trigonal Cs2O7Pb2Sn2 in P-3, no. 147 by PBEsol -> calculated band gap E_g 2.83 eV
Ta2NbC3 in Immm by PBEsol -> electronic density of states near the Fermi level (within about 0.2 eV) 0.314 states/eV per atom
AuSn2 in Pbca, (001) surface, 5.9 Å film by PBEsol -> average nearest-neighbor distance ⟨d_NN⟩ 2.669 Å, film thickness measured between the outermost atomic centers 2.963 Å, minimum distance between any two atoms 2.661 Å
fluorite-type NiSi2(111) surface, slab thickness = 15.7 Å by PBE -> specific surface energy 1.02 J/m2
monoclinic AlGaInSb3 in Cm, no. 8, neutral interstitial Sb, supercell size: 36 atoms, reference: pure elements by LDA (remark: doubtful: it includes the strain energy of another functional's geometry) -> formation energy 2.65 eV
HfPtGe2 in Pmn21, (010) surface, 11.7 Å film by PBE -> specific surface energy 1.24 J/m2
monoclinic HfSe2Te2Zr in P2/m, no. 10 by PBE+D3(BJ) -> wavenumber of the lowest-lying optical phonon at the Brillouin zone centre (negative if imaginary) 60.74 cm^-1
tetragonal CdHgTe2 in P-4m2, no. 115 by RPBE -> formation energy referenced to the F-43m phases of CdTe and HgTe 4.601 meV/atom
monoclinic GeN4Si2(010) surface in P21/m, no. 11, slab thickness = 4.4 Å by PBE+D3(BJ) (remark: doubtful: it includes the strain energy of another functional's geometry) -> specific surface energy 2.87 J/m2
orthorhombic Ge2Si2TaTi in F222, no. 22 by SevenNet-l3i5 (machine-learned potential) -> B_0 153 GPa
hexagonal CSi in P63/mmc, no. 194 by PBEsol -> electronic density of states near the Fermi level (within about 0.2 eV) 0.116 states/eV per atom
Ag2S in Pn-3m by PBEsol -> volume 25.2 A^3/atom [lab value: Ag2S (P21/c): volume = 17.97 Å³/atom (diffraction)]
BiSeI in Pnma, (010) surface, 6.3 Å film by HSEsol -> ionization energy 6.13 eV [lab value: BiSeI (Pnma): ionisation energy = 6.3 eV (approximate; BiOI contamination observed on sample surface)]
hexagonal GeNi2(11-20) surface in P63/mmc, no. 194, slab thickness = 4.0 Å by revPBE -> workfunction 4.41 eV
rhombohedral C2Hf3N3Zr2 in R3m, no. 160, Ta-on-Zr substitution (next to 6 N), 16.7% Ta doping by PBE -> electronic density of states near the Fermi level (within about 0.4 eV) 0.236 states/eV per atom
HfZrN2 in P-6m2 by PBE -> electronic density of states near the Fermi level (within about 0.2 eV) 0.281 states/eV per atom, VRH shear modulus G 157.0 GPa, Young's modulus (Voigt–Reuss–Hill average) 390.6 GPa, C11 499.0 GPa, C12 140.6 GPa, C13 119.7 GPa